First-principles data

r²SCAN predicts that Ti2MnCo5B2 [P4/mbm] (remark: the magnetic order is undecided) has a maximum on-site magnetic moment of 3.31 μB, a magnetisation μ0M of 0.60 T, an abs(P(EF)) of 57 % and an energy by which FM order is favored over the best competing order of 4 meV per magnetic atom.
r²SCAN predicts that Mg₂RuO₄ [P4₁22, #91] (remark: the magnetic order is undecided) has a maximum on-site magnetic moment of 1.23 μB, a magnetisation μ0M of 0.31 T and an energy by which FM order is favored over the best competing order of -3 meV per magnetic atom.
r²SCAN predicts that Fe₄Ni₁₅Zn [P4/mmm, #123] has a maximum on-site magnetic moment of 3.18 μB, a magnetisation μ0M of 1.20 T, an abs(P(EF)) of 44 % and an energy by which FM order is favored over the best competing order of 8 meV per magnetic atom.
HSE predicts that NiAsO₃ [P1, #1] has a maximum on-site magnetic moment of 1.72 μB, a magnetisation μ0M of 0.00 T and an energy by which FM order is favored over the best competing order of -6 meV per magnetic atom.
HSE gives ZrV3O9 [Cc] (remark: the magnetic order is undecided) a maximum on-site magnetic moment of 0.66 μB, a magnetisation μ0M of 0.05 T and an energy by which FM order is favored over the best competing order of 0.0 meV per magnetic atom.
r²SCAN+U gives Na₂Ni₃(PO₄)₂(OH)₂ [C2/m, #12] a maximum on-site magnetic moment of 1.69 μB, a magnetisation μ0M of 0.00 T and an energy by which FM order is favored over the best competing order of -3 meV per magnetic atom.
r²SCAN gives FePd5N [Cmmm] a maximum on-site magnetic moment of 2.99 μB, a magnetisation μ0M of 0.00 T, an abs(P(EF)) of 0.00 % and an energy by which FM order is favored over the best competing order of -79.3 meV per magnetic atom.
HSE predicts that CrP2O7 [P21] has a maximum on-site magnetic moment of 1.68 μB, a magnetisation μ0M of 0.19 T and an energy by which FM order is favored over the best competing order of 1 meV per magnetic atom.
r²SCAN predicts that MnCu3 [Pm-3m] has a maximum on-site magnetic moment of 3.94 μB, a magnetisation μ0M of 0.00 T, an abs(P(EF)) of 0.00 % and an energy by which FM order is favored over the best competing order of -58 meV per magnetic atom.
r²SCAN gives LiCo2Ni5 [Fmm2] a maximum on-site magnetic moment of 2.01 μB, a magnetisation μ0M of 0.97 T, an abs(P(EF)) of 62 % and an energy by which FM order is favored over the best competing order of 68 meV per magnetic atom.
r²SCAN gives Hf₃WN₄ [Pm3̄m, #221] (remark: the magnetic order is undecided) a maximum on-site magnetic moment of 0.17 μB, a magnetisation μ0M of 0.04 T, an abs(P(EF)) of 8 % and an energy by which FM order is favored over the best competing order of 3 meV per magnetic atom.
r²SCAN+U gives Ca8Zn3CoSi8O28 [P-4] (remark: the magnetic order is undecided) a maximum on-site magnetic moment of 2.50 μB, a magnetisation μ0M of 0.06 T and an energy by which FM order is favored over the best competing order of 0.0 meV per magnetic atom.
HSE predicts that Ca₅VO₆ [C2/m, #12] has a maximum on-site magnetic moment of 2.31 μB, a magnetisation μ0M of 0.00 T and an energy by which FM order is favored over the best competing order of -4 meV per magnetic atom.
r²SCAN gives YMn6Ge6 [P6/mmm] a maximum on-site magnetic moment of 2.46 μB, a magnetisation μ0M of 0.00 T, an abs(P(EF)) of 0.00 % and an energy by which FM order is favored over the best competing order of -18 meV per magnetic atom. Experimentally, it has an ordered moment of 1.98 μB (for Mn, 2 K, neutron diffraction).
r²SCAN predicts that Mn₃Cu [Cmcm, #63] has a maximum on-site magnetic moment of 3.84 μB, a magnetisation μ0M of 0.76 T, an abs(P(EF)) of 19 % and an energy by which FM order is favored over the best competing order of -132 meV per magnetic atom.
r²SCAN gives GeV₄Se₄S₄ [F4̄3m, #216] (remark: the magnetic order is undecided) a maximum on-site magnetic moment of 1.37 μB and a magnetisation μ0M of 0.00 T.